Computed values

[DFT-PBEsol] calcium nitride Ca2N (R-3m, #166), (10-11) surface plane, t_film = 9.1 Å: work function = 2.40 eV; vs expt.: Ca2N (R-3m): work function = 3.5 eV (photoemission)
[optB88-vdW] zirconium tin platinum sulfide Zr2SnPtS8 (C2/m, #12): electron effective mass = 0.60 electron masses
[LAK] niobium selenide Nb5Se4 (I4/m, #87): density of states within about 0.4 eV of the Fermi level = 0.474 states/eV per atom
[DFT-r2SCAN] TaWMo2 (P2/m): formation energy = -0.09 eV per atom
[DFT-PBEsol] TeO2(010) surface (P212121, #19), t_film = 4.9 Å: mean distance to the nearest neighbour = 1.868 Å, distance between the film's outermost nuclei = 4.309 Å, shortest distance between two atoms = 1.807 Å
[PW91] cobalt chloride CoCl2, neutral cobalt-on-chlorine antisite (Co_Cl) in a sheet, 36-atom simulation cell, Cl-rich chemical potentials (remark: doubtful: it includes the strain energy of another functional's geometry): formation energy = 6.07 eV
[DFT-PBE] TaSiC2 (P63mc, #186), nitrogen atom occupying a carbon lattice site (N_C) (3-fold site), 6.25% N doping: density of states within about 0.4 eV of the Fermi level = 0.360 states/eV per atom
[DFT-PBEsol] rutile GeO2 (P42/mnm), (001) surface, 7.3 Å film: electron affinity = 6.63 eV